Computed values

When Ru₃As₇P₅ (space group P1) (+3% uniaxial strain along [010], other dimensions held) is calculated with PBE0, the theoretical lowest direct bandgap is 2.348 eV.
We ran r2SCAN50 on Sr4SbTe2Cl (space group I4/mmm) (-1.2% biaxial strain in the (100) plane) and found that its theoretical lowest direct bandgap is 3.680 eV.
We ran DFT (PBEsol) on Ba₂LaBiO₆ (space group C2/m) (-1.5% uniaxial strain along [010]) and found that its theoretical lowest direct bandgap is 2.192 eV. In the lab, unstrained Ba2LaBiO6 (C2/m) shows a band gap of 1.6 eV (optical absorption).
We ran revM06 on GaAlB2P4 (space group Amm2) and found that its theoretical lowest direct bandgap is 2.712 eV.
When ordered Cd₀.₅Hg₀.₅S (space group Pmc2₁) is calculated with GW (G0W0 from PBEsol), the theoretical lowest direct bandgap is 0.783 eV.
We ran HSE06 hybrid DFT on Na2PbI4 (space group Cmmm) and found that its theoretical lowest direct bandgap is 3.786 eV.
We ran DFT (PBEsol) on TiGeO₄ (space group Cmmm) and found that its theoretical lowest direct bandgap is 1.213 eV.
When AgInSiSe₄ (space group I-4) is calculated with HSE06 hybrid DFT, the theoretical lowest direct bandgap is 2.298 eV.
When SiTe (space group Cmc2₁) (-3% biaxial strain in the (010) plane) is calculated with evGW@r2SCAN, the theoretical lowest direct bandgap is 1.090 eV.
We ran DFT (PBEsol) on TeO3 (space group R-3c) (-1.2% biaxial strain in the (0001) plane) (remark: doubtful: two programs disagree under PBEsol) and found that its theoretical lowest direct bandgap is 1.250 eV.
We ran DFT-LDA on SnGe8Si3 (space group Pmm2) (remark: doubtful: the gap is so narrow that the bands may be crossed or inverted) and found that its theoretical lowest direct bandgap is 0.162 eV.
When AgTaO₃ (space group C2/m) (+1.6% biaxial strain in the (010) plane, other dimensions held) is calculated with DFT (PBEsol), the theoretical lowest direct bandgap is 1.781 eV.
When ordered In₀.₂₅Ga₀.₇₅N (space group R3m) (+0.75% shear strain between [1-100] and [11-20]) is calculated with HSE06 hybrid DFT, the theoretical lowest direct bandgap is 1.735 eV, the strain energy per atom is 0.233 meV per atom and the σ_shear is 0.800 GPa. When In0.25Ga0.75N (alloy, wurtzite, P63mc) is measured, the band gap is 2.71 eV (film, spectroscopic ellipsometry).
When KHg₂InSe₄ (space group I222) is calculated with evGW0@r2SCAN, the theoretical lowest direct bandgap is 2.932 eV.
We ran RS-DDH on PoGa₂S₄ (space group I4/m) (+3.6% biaxial strain in the (001) plane, other dimensions held) and found that its theoretical lowest direct bandgap is 2.897 eV.
When Ba₂AlTaO₆ (space group Fm-3m) is calculated with LC-ωPBE, the theoretical lowest direct bandgap is 10.71 eV.
We ran AK13 on Lu₂InBiO₆ (space group R3) and found that its theoretical lowest direct bandgap is 3.366 eV.
We ran r2SCAN meta-GGA on Ga₆AlAsSb₆ (space group Imm2) (-1% uniaxial strain along [100]) and found that its theoretical lowest direct bandgap is 0.571 eV.
When orthorhombic AgCNS is calculated with HSE06 hybrid DFT, the theoretical lowest direct bandgap is 3.552 eV.
When wurtzite BeO (+5.4% shear strain between [0001] and [1-100]) is calculated with DFT (PBEsol), the theoretical lowest direct bandgap is 7.296 eV. Experimentally, unstrained BeO (P63mc) has a band gap of 10.4 eV.
We ran HISS+SOC on Ti₂Ru₃Sn (space group P-3m1) (on the lattice of Sc2Ru3Sn) and found that its theoretical lowest direct bandgap is 1.537 eV.
We ran HSE06 hybrid DFT on KNa₂Au₃P₂ (space group R-3m) and found that its theoretical lowest direct bandgap is 1.213 eV.
When CdZn3O4 (space group P-4m2) (+1% uniaxial strain along [001]) is calculated with r2SCANh, the theoretical lowest direct bandgap is 1.480 eV. When CdZn3O4 (alloy, P63mc) is measured, the band gap is 2.46 eV (film, near-band-edge luminescence).
When CaAl2Se4 (space group I422) is calculated with DD-r2SCANH, the theoretical lowest direct bandgap is 4.590 eV.